Q: What does HSEsol give for zinc-blende indium(III) phosphide (110) (thickness t = 10.4 Å)?
A: The VBM depth below vacuum is 5.65 eV.
Experiment gives it an ionisation energy of 5.85 eV ((110) face, photoemission).

Task: estimate the r2SCAN+rVV10 result for a (010) film of V2O5 (about 12 Å thick).
Answer: VBM depth below vacuum 6.96 eV